First-principles data

Within HSE06@PBE, monoclinic AlGa3In2N6 (Pm, monoclinic) is found to have a calculated smallest direct gap of 1.592 eV.
monoclinic ordered Ga0.5Al1.5O3 (Cm, monoclinic) was studied in HSE06@PBE, where its calculated smallest direct gap equals 5.519 eV. Experiment gives Ga0.5Al1.5O3 (alloy, R-3c) a band gap of 7.88 eV (film, XPS energy-loss onset).
Within HSE06@PBE, orthorhombic BrCdHgP (Pmm2, orthorhombic) (+1% uniaxial strain along [010]) is found to have a calculated smallest direct gap of 1.853 eV.
SnGeO4 (Cmmm) (-2% biaxial strain in the (001) plane) was studied in GW (G0W0 from PBE), where its calculated smallest direct gap equals 2.947 eV.
trigonal CSSiZn (P3m1, trigonal) (on the lattice of CdSiCS) was studied in GW (G0W0 from PBE), where its calculated smallest direct gap equals 1.494 eV.
rhombohedral lanthanum aluminum oxide (+3% uniaxial strain along [0001], other dimensions held) was studied in HSE06+D3(BJ), where its calculated smallest direct gap equals 5.551 eV. When unstrained LaAlO3 (perovskite, R-3c) is measured, the band gap is 5.6 eV.
hexagonal C2InNb (P6_3mc, hexagonal) was studied in PBE, where its calculated smallest direct gap equals 0.994 eV.
Within HSE06@PBE, a sheet of GaS (gallium monosulfide) (+1.5% uniaxial strain in its plane, at right angles to a shortest lattice vector) is found to have a calculated smallest direct gap of 3.702 eV.
Within GW (G0W0 from PBEsol), rhombohedral ordered Mg0.5Zn0.5O (R3m, rhombohedral) (+1.5% biaxial strain in the (0001) plane, other dimensions held) is found to have a calculated smallest direct gap of 3.120 eV. Experimentally, Mg0.5Zn0.5O (alloy, P63mc) has a band gap of 4.5 eV (film).
Within PBE, a sheet of WTe2 (tungsten(IV) telluride) (-0.8% uniaxial strain in its plane, at right angles to a shortest lattice vector) is found to have a calculated smallest direct gap of 1.032 eV.
rhombohedral AsPRb4Zn (R3m, rhombohedral) was studied in revPBE+D3(BJ), where its calculated smallest direct gap equals 0.979 eV.
Within r²SCAN, a sheet of BiSbTe3 is found to have a calculated smallest direct gap of 1.185 eV.